Calculated properties

* BaCrSe2 (Pmmn): r2SCAN average volume per atom 28 A^3/atom
* SrAg<sub>2</sub>Sn<sub>2</sub> (I4/mmm): r²SCAN+rVV10 average volume per atom 25 A^3/atom; vs expt.: volume 25.58 Å³/atom (diffraction)
* cesium hexaiodoplatinate (Fm-3m): r2SCAN average volume per atom 43 A^3/atom; vs expt.: volume 38.59 Å³/atom (diffraction)
* CsLiBe2Cl6 (P1): r²SCAN+rVV10 average volume per atom 23 A^3/atom
* SrLaPt2Si2 (P-6m2): r2SCAN average volume per atom 23 A^3/atom
* Ca<sub>4</sub>TiN<sub>4</sub> (P-1): PBEsol average volume per atom 15 A^3/atom; vs expt.: volume 15.77 Å³/atom (diffraction)
* Lu<sub>7</sub>Zr<sub>3</sub>Sb<sub>7</sub> (P4/nmm): r²SCAN+rVV10 average volume per atom 26 A^3/atom
* Nd<sub>2</sub>TiO<sub>2</sub>N<sub>2</sub> (P4<sub>2</sub>/ncm), spin-restricted: r2SCAN average volume per atom 14 A^3/atom
* TiBeB<sub>4</sub> (Immm): r2SCAN average volume per atom 8 A^3/atom
* Hg3Cl2 (I4/mmm): r²SCAN+rVV10 average volume per atom 32 A^3/atom
* Sc<sub>2</sub>W<sub>2</sub>AlC<sub>2</sub>N (P6<sub>3</sub>/mmc): r2SCAN average volume per atom 12 A^3/atom
* LiSrAuSbAs (P4/nmm): PBE average volume per atom 24 A^3/atom
* InSnSeCl (Pmn2<sub>1</sub>): rev-vdW-DF2 average volume per atom 28 A^3/atom
* Li<sub>2</sub>PdH<sub>4</sub> (Cmce): r2SCAN average volume per atom 9 A^3/atom
* CaCu<sub>2</sub>O<sub>3</sub> (Pmmn): rev-vdW-DF2 average volume per atom 12 A^3/atom
* CsGaSeBr<sub>2</sub> (P-1): r2SCAN average volume per atom 38 A^3/atom
* LiHgI (Cmcm): r²SCAN+rVV10 average volume per atom 28 A^3/atom
* MgAuAl (F-43m): PBE average volume per atom 20 A^3/atom
* Ti<sub>3</sub>O<sub>4</sub> (I4/mmm): r2SCAN average volume per atom 10 A^3/atom
* LiCuGe<sub>2</sub>Te<sub>3</sub> (R3m): PBE average volume per atom 24 A^3/atom
* Ag2SrGeS4 (I222): r2SCAN average volume per atom 23 A^3/atom
* La3Cr2N6 (I4/mmm): r2SCAN average volume per atom 13 A^3/atom
* Ge<sub>2</sub>Se<sub>3</sub>Cl<sub>2</sub> (Cm): r2SCAN average volume per atom 30 A^3/atom
* NiPtCuGa (P4/nmm): PBEsol average volume per atom 13 A^3/atom